{"formula": "monoclinic Pb6S2Se3Te", "sg": "C2/m", "xc": "HSE06", "calculated Eg [eV]": 0.6}
{"formula": "Hf4ZnN2S", "sg": "P-6m2", "xc": "MACE-MPA-0 (machine-learned potential)", "remark": "without LO-TO splitting", "highest phonon wavenumber at q = 0 (without LO–TO splitting) [cm^-1]": 410}
{"formula": "V4MoAl", "sg": "P4/mmm", "xc": "r2SCAN", "formation energy from the elements [eV/atom]": -0.1}
{"formula": "tetragonal InScY2N4", "sg": "P4/mmm", "case": "+1.5% biaxial strain parallel to (001)", "xc": "MACE-MPA-0 (machine-learned potential)", "volume [Å³ per atom]": 14}
{"formula": "tetragonal HgCdC4N4Se4", "sg": "I-4", "xc": "PBEsol", "volume [Å³ per atom]": 23, "measured": "volume 21.87 Å³/atom (291 K, diffraction)"}
{"formula": "NaCl-type HgSe", "xc": "r2SCAN", "density of states within about 0.4 eV of the Fermi energy [states/eV per atom]": 0.467, "frequency of the highest optical mode at Γ in the computed cell [cm^-1]": 157.6}
{"formula": "Ba2IrZnO6", "sg": "Fm-3m", "case": "at 6 GPa", "xc": "r2SCAN", "remark": "not the ground state", "maximum atom-resolved spin moment [μB]": 1.299}
{"formula": "half-Heusler SnCoV", "sg": "F-43m", "xc": "PET-OMAD-S (machine-learned potential)", "polycrystalline longitudinal sound velocity [km s⁻¹]": 5.367, "speed of sound (shear waves, polycrystal) [km s⁻¹]": 2.606, "Debye temperature ΘD from the average sound velocity [K]": 348.2}
{"formula": "tetragonal Mo3Ti5", "sg": "P4/mmm", "xc": "LDA", "density of states within about 0.2 eV of the Fermi energy [states/eV per atom]": 1.563}
{"formula": "Sc3SnO", "sg": "Pm-3m", "xc": "HLE17", "density of states within about 0.2 eV of the Fermi energy [states/eV per atom]": 1.104}
{"formula": "hexagonal NbTiSiC", "sg": "P-6m2", "xc": "PBEsol", "bulk modulus K [GPa]": 199}
{"formula": "GaAlB2P4", "sg": "Pm", "case": "-2.4% biaxial strain in the (100) plane", "xc": "PBEsol", "strain energy [meV per atom]": 15.80, "mean biaxial stress (tension positive) [GPa]": -6.881}